We ran HSE06@PBE on the (010) surface of SnGeO4 (space group P21/c) (7.0 Å film) and found that its computed band gap is 3.17 eV. When RuAl (space group R-3m) is calculated with WC, the computed band gap is 0.00 eV. When RuAl (Pm-3m) is measured, the band gap is 0 eV (metallic, no gap).